crystal & symmetry & case & method & remark & result & expt. \\
\hline
4H-SnSe$_{2}$ & - & - & HSE06@PBE & - & calculated band gap 0.73 eV & SnSe2 (1T layered hexagonal (trigonal), P-3m1): band gap = 1.21 eV (77.6 K, scanning tunneling spectroscopy) \\
As1 Ga3 P1 Sb1 & P3m1 & - & PBEsol & - & volume 23.7 Å³ per atom & - \\
WMo3S8 & P-6m2 & Br substituting for S (site 4 of 4), 1 in 24 & LDA & doubtful: it includes the strain energy of another functional's geometry & substitution energy 1.71 eV & - \\
ordered Sn$_{1.5}$Si$_{1.5}$N$_{4}$ & Pm & $\mathrm{Si_{Sn}}^{0}$ defect (site 2 of 3), 28 atoms per supercell & r2SCAN & - & mean outward shift of the defect site's first shell of neighbours -0.247 Å; largest shift of a host atom 0.360 Å & - \\
(100)-oriented Mo2 W1 surface & Fmmm & 7.8 Å thick & PBEsol & - & surface energy 3.88 J/m² & - \\
(110)-oriented rocksalt LaTe surface & - & 6.8 Å thick & SevenNet-l3i5 (machine-learned potential) & - & surface energy 0.57 J/m² & - \\
ordered Mg$_{0.5}$Cd$_{0.5}$Ag & Fm$\bar{3}$m & $\mathrm{V_{Ag}}^{0}$ defect, 32 atoms per supercell & PBEsol & - & mean outward shift of the defect site's first shell of neighbours -0.094 Å; largest shift of a host atom 0.118 Å & - \\
Ga2S2Se & Cc & - & HSE06@PBE & - & calculated band gap 2.05 eV & - \\
CaAu2Cd & - & (110) film, about 7 Å thick, with Ag for the outermost Ca & r2SCAN & doubtful & density of states within about 0.2 eV of the Fermi level 0.404 states/eV per atom & - \\
(100)-oriented Fe1 Ge4 Mn1 surface & I422 & 8.9 Å thick & PBE & - & mean distance to the nearest neighbour 2.429 Å; distance between the film's outermost nuclei 7.783 Å; shortest distance between two atoms 2.376 Å & - \\
ordered In$_{0.5}$Al$_{0.5}$P$_{0.5}$As$_{0.5}$ & P3m1 & - & HSE06@PBE & - & calculated band gap 1.44 eV & - \\
(11$\bar{2}$0)-oriented wurtzite ZnSe surface & P6$_{3}$mc & 11.9 Å thick & HSE06+D3(BJ) & - & electron affinity 3.33 eV & ZnSe (F-43m): electron affinity = 4.09 eV (approximate value) \\
ScCdInO4 & R3m & neutral Cd interstitial, 28-atom cell, from the pure elements & SevenNet-l3i5 (machine-learned potential) & - & formation energy 3.40 eV & - \\
(100)-oriented β-GaAlO$_{3}$ surface & - & 17.5 Å thick & HSE06@PBE & - & ionization energy 8.18 eV & - \\
(100)-oriented ordered Sn$_{0.5}$Ge$_{0.5}$O$_{2}$ surface & Cmmm & 9.8 Å thick & PBE & - & electron affinity 7.15 eV & - \\
ordered In$_{0.5}$Ga$_{0.1}$Al$_{0.4}$As$_{0.2}$Sb$_{0.8}$ & C2 & - & r2SCAN & - & volume 30.7 Å³ per atom & - \\